Calculated properties

* Mo₃RuN₄ [P6₃mc], 5 GPa: PBEsol lattice constant a 5.612 Å, lattice constant c 5.657 Å, ρ_calc 9.578 g cm⁻³, average nearest-neighbour interatomic distance 2.089 Å, mean Ru-site bond distance (CN = 6) 2.194 Å
* LiIO3 [P63]: PBEsol lattice constant a 5.408 Å, lattice constant c 5.064 Å, ρ_calc 4.709 g cm⁻³, average nearest-neighbour interatomic distance 1.882 Å [experiment: a = 5.478, c = 5.17 Å (diffraction), density 4.49 g/cm³ (hexagonal, 298 K, X-ray density)]
* GaBaLiP₂ [I4̄m2], +2% [001] uniaxial strain: PBEsol lattice constant a 3.956 Å, lattice constant c 13.33 Å, ρ_calc 4.392 g cm⁻³, average nearest-neighbour interatomic distance 2.640 Å, minimum first-shell distance around Ba 3.366 Å, longest Ba–neighbour distance in the first coordination sphere 3.366 Å
* ordered WZr₀.₅Ti₀.₅N₂ [Cmmm], 2 GPa: PBEsol lattice constant a 6.152 Å, cell parameter along the b axis 8.661 Å, lattice constant c 3.043 Å, ρ_calc 11.53 g cm⁻³, average nearest-neighbour interatomic distance 2.127 Å, mean W-site bond distance (CN = 6) 2.166 Å
* Zn₃YPAs₂ [P6̄m2], (112̄0)-plane biaxial strain: +1.5%: LDA lattice constant a 4.426 Å, lattice constant c 10.45 Å, ρ_calc 4.429 g cm⁻³, average nearest-neighbour interatomic distance 2.389 Å, minimum first-shell distance around Zn 2.290 Å, longest Zn–neighbour distance in the first coordination sphere 2.608 Å
* TaZrC₂ [R3̄m], +2.4% [0001] uniaxial strain: PBEsol lattice constant a 3.190 Å, lattice constant c 16.18 Å, ρ_calc 10.35 g cm⁻³, average nearest-neighbour interatomic distance 2.261 Å, minimum first-shell distance around Zr 2.328 Å, longest Zr–neighbour distance in the first coordination sphere 2.328 Å
* SnInAu [Cm], (001)-plane biaxial strain: +3%: LDA lattice constant a 15.82 Å, cell parameter along the b axis 4.751 Å, lattice constant c 6.379 Å, ρ_calc 10.00 g cm⁻³, average nearest-neighbour interatomic distance 2.817 Å, minimum first-shell distance around Au 2.790 Å
* Sn₄C₃Ge [P3m1], -1.5% [0001] uniaxial strain: rev-vdW-DF2 lattice constant a 3.739 Å, lattice constant c 12.50 Å, ρ_calc 6.400 g cm⁻³, average nearest-neighbour interatomic distance 2.249 Å, minimum first-shell distance around Ge 2.516 Å, longest Ge–neighbour distance in the first coordination sphere 2.629 Å
* Hf3InN4 [Pm-3m]: PBE lattice constant a 4.609 Å, ρ_calc 11.98 g cm⁻³, average nearest-neighbour interatomic distance 2.305 Å
* TiAl [R-3m]: PBE lattice constant a 2.884 Å, lattice constant c 14.00 Å, ρ_calc 3.697 g cm⁻³, average nearest-neighbour interatomic distance 2.867 Å [experiment: TiAl (P4/mmm): density 3.91 g/cm³]
* Pd₇Pt₇Li₂ [Cm], (010)-plane biaxial strain: -0.8%: PBE lattice constant a 9.519 Å, cell parameter along the b axis 5.564 Å, lattice constant c 9.512 Å, ρ_calc 14.83 g cm⁻³, average nearest-neighbour interatomic distance 2.741 Å, minimum first-shell distance around Li 2.736 Å
* hexagonal Gd2O3 [P-3m1]: PBEsol lattice constant a 3.702 Å, lattice constant c 5.835 Å, ρ_calc 8.691 g cm⁻³, average nearest-neighbour interatomic distance 2.297 Å, minimum first-shell distance around Gd 2.227 Å, longest Gd–neighbour distance in the first coordination sphere 2.580 Å [experiment: Gd2O3 (body-centred cubic, Ia-3): density 7.407 g/cm³ (288 K)]
* AlB2N3 [P-6m2]: PBE+D3(BJ) lattice constant a 2.700 Å, lattice constant c 20.40 Å, ρ_calc 2.336 g cm⁻³, average nearest-neighbour interatomic distance 1.591 Å
* Ba3P2As4I4 [P3m1]: PBE lattice constant a 7.090 Å, lattice constant c 11.76 Å, ρ_calc 4.158 g cm⁻³, average nearest-neighbour interatomic distance 2.729 Å
* ordered BaZr₀.₅Ti₀.₅O₃ [P4/mmm], relaxed from P4/mmm: r2SCAN lattice constant a 5.785 Å, lattice constant c 4.127 Å, ρ_calc 6.130 g cm⁻³, average nearest-neighbour interatomic distance 2.187 Å, minimum Ti–neighbor distance d_min 1.980 Å
* PbSi3C2Ge2 [P3m1], at 4 GPa: PBE lattice constant a 3.168 Å, lattice constant c 14.66 Å, ρ_calc 6.002 g cm⁻³, average nearest-neighbour interatomic distance 2.177 Å, mean Pb-site bond distance (CN = 10) 3.153 Å
* Sc₂CaSi₂O₈ [P3̄c1], (0001)-plane biaxial strain: -2.4%: PBE lattice constant a 5.241 Å, lattice constant c 15.87 Å, ρ_calc 2.764 g cm⁻³, average nearest-neighbour interatomic distance 1.744 Å, minimum first-shell distance around Ca 2.406 Å, longest Ca–neighbour distance in the first coordination sphere 2.406 Å
* ordered Ta₀.₅Nb₀.₅WS₄ [Pmm2]: PBE+D3(BJ) lattice constant a 3.231 Å, cell parameter along the b axis 11.96 Å, lattice constant c 5.608 Å, ρ_calc 6.881 g cm⁻³, average nearest-neighbour interatomic distance 2.420 Å, minimum first-shell distance around Nb 2.442 Å
* Al₂Ga₂N₃As [Cm], +1.5% [001] uniaxial strain: PBE lattice constant a 12.53 Å, cell parameter along the b axis 3.360 Å, lattice constant c 5.982 Å, ρ_calc 4.629 g cm⁻³, average nearest-neighbour interatomic distance 2.015 Å, minimum first-shell distance around As 2.303 Å
* LaSO [Cmce], (001)-plane biaxial strain: -0.75%: r2SCAN lattice constant a 13.15 Å, cell parameter along the b axis 5.900 Å, lattice constant c 5.972 Å, ρ_calc 5.359 g cm⁻³, average nearest-neighbour interatomic distance 2.285 Å, minimum first-shell distance around La 2.383 Å [experiment: LaSO (Cmce): a = 13.215, b = 5.943, c = 5.938 Å (diffraction, on the paper's own axes)]
* AlScYN₃ [P3m1], -1.2% [11̄00] uniaxial strain: LDA lattice constant a 3.132 Å, lattice constant c 7.666 Å, ρ_calc 5.132 g cm⁻³, average nearest-neighbour interatomic distance 2.168 Å, minimum first-shell distance around Y 2.315 Å, longest Y–neighbour distance in the first coordination sphere 2.328 Å
* Ni₂CoIrSi₄ [Pm]: PBEsol lattice constant a 5.197 Å, cell parameter along the b axis 3.263 Å, lattice constant c 5.854 Å, ρ_calc 8.043 g cm⁻³, average nearest-neighbour interatomic distance 2.294 Å, lattice angle β of the conventional cell 90.06 deg
* nitratine (NaNO3) [R-3c], at 8 GPa: PBEsol lattice constant a 4.973 Å, lattice constant c 14.52 Å, ρ_calc 2.723 g cm⁻³, average nearest-neighbour interatomic distance 1.452 Å, minimum first-shell distance around O 1.254 Å, longest O–neighbour distance in the first coordination sphere 1.254 Å [experiment: NaNO3 (R-3c) at ambient pressure: density 2.257 g/cm³ (given as specific gravity); NaNO3 (calcite type, R-3c) at ambient pressure: a = 5.07, c = 16.81 Å (single crystal, Laue X-ray diffraction)]
* CdZn5O6 [P3m1], at 8 GPa: PBE lattice constant a 3.260 Å, lattice constant c 16.11 Å, ρ_calc 5.995 g cm⁻³, average nearest-neighbour interatomic distance 1.977 Å